First-principles data

triclinic C10H6Br2CuI4N2 (#2)
functional: PBEsol+D3(BJ)
net magnetic moment μ: 0.04 μ_B/atom

monoclinic PNO2F6 (#12), -1% (001) biaxial strain
functional: BLYP+D3(BJ)
remark: doubtful
directionally averaged hole effective mass (harmonic mean): 7.274 mₑ

trigonal Sn3Si5C8 (#156)
functional: LDA
D(E) averaged from about 0.4 eV below to about 0.4 eV above E_F: 0.198 states/eV per atom

hexagonal NbWIr6 (#187)
functional: LAK
D(E) averaged from about 0.2 eV below to about 0.2 eV above E_F: 0.429 states/eV per atom

tetragonal Nb3MnFe2 (#123)
functional: PBEsol
remark: doubtful: two programs disagree under PBEsol
589 nm refractive index: 4.205
extinction coefficient at 589 nm: 4.112
extinction coefficient at 193 nm: 2.523

Ag2SnGeSi2P6 (P1), P1 order with 43% unlike pairs
functional: LDA
remark: doubtful: it includes the strain energy of another functional's geometry
total energy with respect to the P1 configuration with 71% unlike-atom pairs: -0.648 meV per atom

monoclinic La2Pd4Pt2Al (#12), +3.6% uniaxial deformation along [001]
functional: CHGNet 0.3.0 (machine-learned potential)
V/N: 19.6 Å^3/atom

rhombohedral CaY2ZrO6 (#146)
functional: r²SCAN
V/N: 14.1 Å^3/atom

BaSrPb (P4/nmm), on the lattice of BaCaPb
functional: rVV10
calculated band gap: 0.00 eV

tetragonal CsRbCd2Bi2 (#99)
functional: PET-MAD-S 1.6 (machine-learned potential)
c44: 7.58 GPa
Poisson's ratio (Voigt–Reuss–Hill average): 0.253
polycrystalline longitudinal sound velocity: 2.167 km/s
transverse sound velocity v_t of the polycrystalline aggregate: 1.246 km/s
Θ_D (elastic): 122.8 K

monoclinic WMoSSe3 (#6)
functional: r²SCAN+D3(BJ)
V/N: 19.9 Å^3/atom

triclinic IFCl2 (#2)
functional: HSE06+D3(BJ)
remark: doubtful
average electron effective mass: 0.83 mₑ

tetragonal ZnSc2CSn (#123)
functional: PBEsol
D(E) averaged from about 0.2 eV below to about 0.2 eV above E_F: 0.204 states/eV per atom
Hill shear modulus: 75.78 GPa
Hill-averaged Young's modulus: 184.4 GPa
c11: 220.6 GPa
c12: 34.50 GPa
c13: 69.22 GPa

Ti4CoCu (P4/mmm), -1% biaxial strain in the (110) plane
functional: PBEsol
net magnetic moment μ: 0.04 μ_B/atom

eta-AuSn4 (#68)
functional: r²SCAN
V/N: 25.5 Å^3/atom
experiment: AuSn4 (Aea2): volume 24.84 Å³/atom (diffraction)

triclinic PdO2F5 (#1), under an applied pressure of 1.5 GPa
functional: rMS-RPBEl
D(E) averaged from about 0.2 eV below to about 0.2 eV above E_F: 0.679 states/eV per atom

orthorhombic CsY2Br7 (#65)
functional: r²SCAN
heat of formation: -2.26 eV atom⁻¹

tetragonal ZrGaMg2 (#139)
functional: PET-OMAD-S (machine-learned potential)
bulk modulus: 59 GPa

tetragonal MgBeSi2As4 (#82), -3% biaxial (001) strain at constant perpendicular cell length
functional: PBEsol
directionally averaged hole effective mass (harmonic mean): 0.252 mₑ
E_strain: 20.36 meV per atom
mean biaxial stress (tension positive): -5.427 GPa

tetragonal SrLiSeF (#129)
functional: WC
calculated band gap: 3.13 eV

V3ZnN2 (P63/mmc), on the lattice of Ti3ZnN2
functional: PBEsol
D(E) averaged from about 0.4 eV below to about 0.4 eV above E_F: 0.905 states/eV per atom

triclinic LuSc5Se4Te4 (#2)
functional: r²SCAN
heat of formation: -1.71 eV atom⁻¹

tetragonal MgPtPd2 (#123)
functional: PBEsol
heat of formation: -0.49 eV atom⁻¹

C4H10Se (P21)
functional: PET-OMAD-S+D3(BJ) (machine-learned potential)
V/N: 8.8 Å^3/atom

rhombohedral Cd2Zn3S2Te3 (#160), -1% (0001) biaxial strain
functional: HSE06
calculated band gap: 0.90 eV

thortveitite-type Zn2V2O7
functional: HSE06
minimum first-shell distance around O: 1.674 Å
distance from oxygen to the furthest atom in its first coordination sphere: 1.745 Å

rhombohedral OsTlBr6 (#166), -1.5% uniaxial deformation along [11-20]
functional: PBEsol
V/N: 29.7 Å^3/atom

rhombohedral BiCoO3 (#160)
functional: MS-B86bl
net magnetic moment μ: 0.00 μ_B/atom

trigonal CrSn4C5 (#156)
functional: r²SCAN+rVV10
reflectance at 589 nm: 29.58 %
589 nm refractive index: 3.275
extinction coefficient at 589 nm: 0.572
193 nm refractive index: 2.290
extinction coefficient at 193 nm: 2.175

triclinic Ga3Al5N8 (#1), ordered, space group P1, 58% unlike pairs
functional: rev-vdW-DF2
remark: doubtful: it includes the strain energy of another functional's geometry
total energy with respect to the Pm configuration with 50% unlike-atom pairs: -2.337 meV per atom

cubic MoMnIrGe (#216)
functional: PBEsol
remark: doubtful
c12: 197.3 GPa
c44: 120.2 GPa
maximum spin magnetic moment on a single atom: 2.633 μ_B
magnetocrystalline anisotropy per atom (positive favours an easy axis over an easy plane): 0.000 meV per atom
uniaxial magnetocrystalline anisotropy constant K_u (positive for easy axis): 0.000 MJ/m³
orbital contribution to the magnetic moment of the most magnetic element: 0.056 μ_B

trigonal FrKLiAuTe2 (#156)
functional: PET-MAD-S 1.6 (machine-learned potential)
V/N: 34.4 Å^3/atom